Computed values

LDA run on ScPdGa [P-6m2] finished: volume = 16 Å³/atom
r2SCAN run on LiNi2P2 [I4/mmm], +1.5% biaxial strain in the (001) plane finished: volume = 13 Å³/atom; vs lab value: unstrained LiNi2P2 (I4/mmm): volume 13.04 Å³/atom (diffraction)
optPBE-vdW run on θ-MnN, under biaxial strain of +0.8% in the (001) plane finished: volume = 9 Å³/atom
r²SCAN+D3(BJ) run on Sn4TiS4Se6 [No. 156], under biaxial strain of +2.25% in the (0001) plane finished: lattice constant a = 3.797 Å, lattice constant c = 29.84 Å, density = 5.012 g/cm³, mean distance to the nearest neighbour = 2.633 Å, shortest distance from Sn to its first shell of neighbours = 2.612 Å, longest distance from Sn to its first shell of neighbours = 2.704 Å
MACE-MPA-0 (machine-learned potential) run on SrAg2Se2 [No. 164] finished: formation energy = -0.9 eV/atom
PBEsol run on Mg2CdZn3O6 [No. 156] finished: elastic Debye temperature = 525.8 K
HSE12 run on HfMoNiSi2 [I-4m2] finished: lowest optical phonon at the zone centre (negative if imaginary) = 97.52 cm⁻¹
HSE12s run on ZrIr2Cu [No. 123] finished: elastic constant C13 = 189.8 GPa, elastic constant C33 = 340.3 GPa, elastic constant C44 = 123.0 GPa, Poisson's ratio (Hill average) = 0.302, longitudinal speed of sound in a polycrystal = 5.005 km/s, transverse speed of sound in a polycrystal = 2.664 km/s
HSE06 run on PbSi2CGe2 [No. 156], under biaxial strain of +3% in the (11-20) plane finished: volume = 21 Å³/atom
HISS run on ordered Sn0.5Si0.5O2 [No. 88] finished: calculated band gap = 5.1 eV
GW (G0W0@r²SCAN) run on Sr3AsSb [No. 59] finished: calculated band gap = 1.7 eV
PET-OMat-S (machine-learned potential) run on YAu4In [No. 65] finished: bulk modulus = 98 GPa
r²SCAN+SOC run on Bi2Se3 [No. 11], under biaxial strain of -3% in the (100) plane finished: volume = 31 Å³/atom; vs lab value: unstrained Bi2Se3 (R-3m): volume 28.38 Å³/atom (diffraction)
SevenNet-l3i5 (machine-learned potential) run on Cd5SSe3Te [R3m] finished: lowest optical phonon at the zone centre (negative if imaginary) = 21.63 cm⁻¹
PET-MAD-S 1.6 (machine-learned potential) run on ordered Sn0.25Ge1.75C [No. 156], +1% uniaxial deformation along [11-20] finished: lowest optical phonon at the zone centre (negative if imaginary) = 51.32 cm⁻¹
LDA run on RuBiSe [No. 14] finished: mean electron effective mass = 0.54 m_e
SevenNet-l3i5 (machine-learned potential) run on BaRh2Sn2 [No. 139] (remark: without LO-TO splitting) finished: highest zone-center phonon frequency = 193 cm-1
r2SCAN run on LaZrBiO6 [No. 149] finished: density = 6.475 g/cm³, mean distance to the nearest neighbour = 2.147 Å, lattice constant a = 5.546 Å, lattice constant c = 5.151 Å, mean distance from the Bi site to its 6 nearest neighbours = 2.106 Å
r2SCAN run on Ba5AsP7 [Cm] (remark: doubtful) finished: mean electronic relative permittivity = 8.564, long-wavelength refractive index (mean over directions) = 2.926
PBEsol+U run on ordered CaCu2Se1.5S0.5 [No. 8] (remark: doubtful: it includes the strain energy of another functional's geometry) finished: energy of mixing from CaCu2S2 and CaCu2Se2 in the P-3m1 structure = 5.197 meV/atom
PET-OMat-S (machine-learned potential) run on BaLaCu2Ge2 [P-3m1] finished: elastic constant C44 = 22.64 GPa, Poisson's ratio (Hill average) = 0.346, longitudinal speed of sound in a polycrystal = 3.648 km/s, transverse speed of sound in a polycrystal = 1.770 km/s, elastic Debye temperature = 204.2 K
GAM run on Ta4CO [C2/m] finished: density of states within about 0.2 eV of the Fermi level = 0.459 states/eV per atom
MACE-MPA-0 (machine-learned potential) run on Fe3PtMn2 [No. 65] finished: formation energy = 0.0 eV/atom
SevenNet-l3i5 (machine-learned potential) run on YIn2AlN4 [No. 6] finished: formation energy = -0.6 eV/atom